First-principles data

carbonyl sulfide (COS) (space group R3m) by HSE06+D3 => lattice parameter a 6.358 Å, lattice parameter c 5.883 Å, theoretical density 1.453 g/cm3, mean nearest-neighbour distance 1.290 Å, shortest S–neighbor distance in the first coordination shell 1.547 Å, maximum first-shell S–neighbour separation r$_{max}$ 1.547 Å; vs observed: a = 6.21, c = 5.87 Å (F0_2, below 135 K)
Ti$_3$MoC$_3$N (space group R3m), -1.5% (10-10) biaxial strain by r2SCAN meta-GGA => lattice parameter a 3.052 Å, lattice parameter c 29.46 Å, theoretical density 6.144 g/cm3, mean nearest-neighbour distance 2.122 Å, shortest C–neighbor distance in the first coordination shell 2.102 Å, maximum first-shell C–neighbour separation r$_{max}$ 2.166 Å
Cr-Au compound CrAu$_2$ (space group I4/mmm), uniaxial strain ∥ [001]: +2.4% by DFT (PBEsol) => lattice parameter a 3.361 Å, lattice parameter c 8.639 Å, theoretical density 15.17 g/cm3, mean nearest-neighbour distance 2.761 Å, shortest Au–neighbor distance in the first coordination shell 2.761 Å, maximum first-shell Au–neighbour separation r$_{max}$ 2.915 Å
Zr-V-Al compound Zr$_2$VAl$_3$ (space group R-3m), spin polarization neglected by DFT (PBEsol) => lattice parameter a 5.279 Å, lattice parameter c 12.87 Å, theoretical density 5.042 g/cm3, mean nearest-neighbour distance 2.768 Å
Zn$_2$MnPN$_4$ (space group Amm2) by DFT (PBEsol) => lattice parameter a 6.291 Å, unit-cell edge length b 6.298 Å, lattice parameter c 8.502 Å, theoretical density 5.377 g/cm3, mean nearest-neighbour distance 1.782 Å
CaIrO3-type manganese metagermanate by DFT (PBEsol) (remark: not the ground state) => lattice parameter a 2.856 Å, unit-cell edge length b 9.622 Å, lattice parameter c 7.024 Å, theoretical density 6.041 g/cm3, mean nearest-neighbour distance 1.960 Å; vs observed: MnGeO3 (orthopyroxene, Pbca): density = 4.777 g/cm³ (calculated from lattice constants, X-ray diffraction)
Cs$_2$TlAlCl$_6$ (cesium thallium aluminum chloride) (space group Fm-3m), -1.5% (111) biaxial strain by HSE06 hybrid DFT => lattice parameter a 10.82 Å, theoretical density 3.726 g/cm3, mean nearest-neighbour distance 2.699 Å, shortest Cl–neighbor distance in the first coordination shell 2.333 Å, maximum first-shell Cl–neighbour separation r$_{max}$ 2.333 Å, perpendicular strain ε$_⊥$ along the (111) normal 2.240 %
YCo$_2$Si$_2$ (yttrium cobalt silicide) (space group I4/mmm), at a pressure of 20 GPa by r2SCAN meta-GGA => lattice parameter a 3.731 Å, lattice parameter c 9.365 Å, theoretical density 6.699 g/cm3, mean nearest-neighbour distance 2.333 Å, shortest Y–neighbor distance in the first coordination shell 2.893 Å, maximum first-shell Y–neighbour separation r$_{max}$ 2.994 Å; vs observed: YCo2Si2 (I4/mmm) at ambient pressure: a = 3.888, c = 9.734 Å (powder, X-ray diffraction)